DFT results

PBEsol predicts that Al5AsSb4 [#8] has a ΔH_f of -0.2 eV/atom. PET-OMat-S+D3(BJ) (machine-learned potential) predicts that an atomically thin sheet of BiSb5Te9 [#8] (2 layers) has a cleavage energy of 0.4 J/m². r²SCAN+D3(BJ) gives the (110) surface of SnSiO4 [C2221] (15.3 Å film) an ionization potential (IP) of 8.7 eV. Experiment gives bulk Si (BC8, Ia-3) a band gap of 0.03 eV (direct). PBEsol gives the (110) surface of Si [Ia-3] (4.7 Å film, hydrogen-capped) a theoretical band gap of 2.0 eV. PET-OMAD-S (machine-learned potential) gives ScInN2 [#123] a cell volume per atom of 12 A^3/atom. SevenNet-0+D3(BJ) (machine-learned potential) gives InGa3Se2S2 [#6] a cell volume per atom of 25 A^3/atom. PBE predicts that a Ga_In center in InAlAsSb [#160] (1 in 7) has a substitution energy E_sub of 0.0 eV. LDA predicts that a (0 0 1)-oriented B1 lithium chloride surface (7.7 Å film) (remark: doubtful: it includes the strain energy of another functional's geometry) has a γ_surf of 0.3 J/m². PET-MAD-S 1.6 (machine-learned potential) predicts that the (11-20) surface of WC-type NbN [P-6m2] (10.3 Å film) has a γ_surf of 3.3 J/m². PBE predicts that NaLiN2O6 [#148] has a theoretical largest gap near E_F of 2.969 eV and a theoretical HOMO-LUMO energy gap ΔE_HL of 2.969 eV. WC gives a (1 1 0)-oriented bcc gold surface (6.9 Å film) a D(E) averaged from about 0.2 eV below to about 0.2 eV above E_F of 0.300 states/eV per atom. In the lab, KC (C2/m) shows a volume of 32.07 Å³/atom (diffraction). PET-OMat-S (machine-learned potential) predicts that KC [#71] has a cell volume per atom of 27 A^3/atom. LDA predicts that KNaTeO3 [#143] has a conduction-band effective mass of 1.39 m0. PBEsol gives a (1 0 0)-oriented yttrium orthotantalate surface [#119] (8.0 Å film) a conduction band minimum below the vacuum level of 3.1 eV. PBE predicts that a neutral V_Te center in RbFeTe2 [#15] (32-atom cell) has a net spin magnetisation per cell of 0.001 μB and a highest spin moment of any atom of 2.955 μB. LDA predicts that a (0 1 0)-oriented Hf2ZrTi2N5 surface [#44] (8.8 Å film) has a work function Φ of 2.5 eV.